Simulation summary

| Formula | Space group | Case | expt. | Theory | Remark | Result |
|---|---|---|---|---|---|---|
| rhombohedral In₃AlCd₂Se₈ | R3̄m | - | - | LDA | doubtful: it includes the strain energy of another functional's geometry | E_form -0.58 eV per atom |
| rhombohedral InAu₂RhLa₄ | R3̄m | at 1.5 gigapascals | - | r²SCAN | - | volume change -2.105 % |
| tetragonal CO₂ | P4₂/mnm | - | - | PBEsol+D3 | - | lowest zone-centre optic mode frequency (negative when imaginary) 93.31 cm⁻¹ |
| rhombohedral Fe₃Si₂ | R3̄m | (0001) plane strained biaxially by -2.25% | - | PBEsol+DMFT | - | largest local d moment surviving at long times in the paramagnet 0.869 Bohr magnetons; maximum short-time (τ = 0) d-shell moment 1.871 Bohr magnetons; mass enhancement m*/m 2.222 |
| tetragonal Rh₂IrSc | P4/mmm | - | - | HSE06 | - | calculated electronic band gap 0.00 eV |
| hexagonal TiS | P6̄m2 | at 16 gigapascals | TiS (R-3m) at ambient pressure: volume 14.86 Å³/atom (diffraction) | vdW-DF3-opt2 | - | cell volume per atom 13.4 Å³ per atom |
| rhombohedral Ga₄Zn₅Li | R3̄m | - | - | PBEsol | doubtful: it relaxed to a cell whose proportions differ from the given one's by over 8% | cell volume per atom 15.6 Å³ per atom |
| monoclinic YI₃O₉ | P2₁/c | - | a = 7.038, b = 8.466, c = 13.317 Å (on the paper's own axes); YI3O9 (phase not stated): density 5.26 g/cm³ (calculated X-ray density) | PBEsol | - | density 5.456 g/cm3; avg. NN distance rNN 1.878 Å; lattice constant a 8.636 Å; lattice parameter b 5.860 Å; lattice constant c 16.25 Å; interaxial angle β in the conventional cell 114.7 degrees |
| AgInGa5 | P4/mmm | +2.4% biaxial strain in the (110) plane | - | r²SCAN+SOC | - | cell volume per atom 19.9 Å³ per atom |
| tetragonal Ni₄Mn | I4/m | - | - | r²SCAN | without LO-TO splitting | highest Γ-point phonon frequency 267 cm⁻¹ |
| rhombohedral SrPb₄Te₅ | R3̄m | (0001) plane strained biaxially by -1.6% | - | r²SCAN | - | hole effective mass (harmonic mean over directions) 0.183 m_0; E_strain 3.520 meV/atom; average in-plane stress (tensile positive) -0.990 GPa |
| tetragonal Hg₂Cd₃S₄Se | I4̄m2 | - | - | LDA | doubtful: the gap is so narrow that the bands may be inverted | hole effective mass (harmonic mean over directions) 0.115 m_0 |